Computed values

LAK predicts that tetragonal Ta$_2$CuAs$_4$ (P$\bar{4}$m2) has a density of states within about 0.2 eV of the Fermi level of 0.340 states/eV per atom.

DFT (PBEsol) gives hexagonal MgRhSi (P$\bar{6}$2m) a calculated band gap of 0.00 eV.

HSE06 hybrid DFT gives C49 HfSi$_2$ (under biaxial strain of +1% in the (010) plane) (remark: without LO-TO splitting) a highest zone-center phonon of 435 cm-1.

r2SCAN meta-GGA predicts that CdSiP2 (I-42d) has a formation energy of -0.28 eV/atom. When CdSiP2 (I-42d) is measured, the formation enthalpy is -108.8 kJ/mol.

BEEF-vdW predicts that tetragonal LaNi$_2$P$_2$ (I4/mmm) (remark: without LO-TO splitting) has a highest zone-center phonon of 309 cm-1.

DFT-LDA predicts that Sr6PbO8 (Fm-3m) has a calculated smallest direct gap of 1.703 eV.

HSE06 hybrid DFT predicts that MnPd2PtO6 (Cmmm) (+0.75% biaxial strain in the (001) plane) has a volume of 11.2 Å³/atom.

r2SCAN meta-GGA gives ZrSiO4 (I-4) (on the lattice of TiSiO4) a calculated smallest direct gap of 5.601 eV.

DFT (PBEsol) gives CaNi2AgZn2 (P-3m1) (on the lattice of CaAu2AgZn2) (remark: without LO-TO splitting) a highest zone-center phonon of 196 cm-1.

r2SCAN meta-GGA gives Hf2Mn3Fe (R-3m) (-1% uniaxial strain along [0001]) (remark: doubtful) a uniaxial stress, positive in tension of -2.402 GPa.

r2SCAN meta-GGA gives orthorhombic Pt$_3$MgO$_6$ (Cmmm) a formation energy of -1.13 eV/atom.

PET-OMAD-S (machine-learned potential) predicts that 3R β-CuCNS (R3m) has a formation energy of 0.15 eV/atom.

vdW-DF2 gives tetragonal ordered In$_{0.8}$Al$_{0.2}$Sb (I$\bar{4}$m2) (sheared by +2.25% between the [110] and [001] axes) an energy relative to the unstrained cell of 1.270 meV/atom and a shear stress of 0.475 GPa.

r2SCAN meta-GGA predicts that orthorhombic RbCsMgBr$_3$Cl (Imm2) has a formation energy of -2.08 eV/atom.

HSE06 hybrid DFT gives tetragonal MgNiO$_2$ (I4$_1$/amd) (remark: not the ground state; without LO-TO splitting) a highest zone-center phonon of 517 cm-1.

r2SCAN+D3(BJ) predicts that monoclinic HfCl$_2$I$_2$ (P2/c) has a volume of 35.1 Å³/atom.

PET-OMat-S (machine-learned potential) predicts that CdSe (I4/m) has a volume of 35.7 Å³/atom. In experiments on CdSe (P63mc), the volume is 28.05 Å³/atom (diffraction).

rSCAN gives CaMg2Bi2 (P-3m1) (+1.5% biaxial strain in the (0001) plane, other dimensions held) a calculated smallest direct gap of 0.857 eV.

DFT (PBEsol) gives CaAuF5 (P-1) (+0.5% biaxial strain in the (001) plane) a volume of 17.6 Å³/atom.

DFT-LDA gives trigonal ordered Ge$_{0.5}$Sn$_{2.5}$C (P3m1) a density of states within about 0.2 eV of the Fermi level of 0.354 states/eV per atom.

r2SCAN+SOC gives cubic SrLaCuIn (F$\bar{4}$3m) a calculated band gap of 0.00 eV.

GAM predicts that SrRhAs (P63/mmc) has an elastic constant C33 of 69.51 GPa, an elastic constant C44 of 22.03 GPa, a Poisson's ratio (Hill average) of 0.328, a longitudinal speed of sound in a polycrystal of 3.910 km/s, a transverse speed of sound in a polycrystal of 1.977 km/s and an elastic Debye temperature of 228.0 K.

DD-r2SCANH predicts that orthorhombic Mg$_2$TaN$_3$ (Cmc2$_1$) has a calculated band gap of 4.84 eV.

DFT (PBEsol) gives monoclinic ZnBiS$_2$I (C2/m) a shear modulus (Hill average) of 23.22 GPa, a Young's modulus (Hill average) of 59.04 GPa, a Poisson's ratio (Hill average) of 0.271, a longitudinal speed of sound in a polycrystal of 3.377 km/s and a transverse speed of sound in a polycrystal of 1.892 km/s.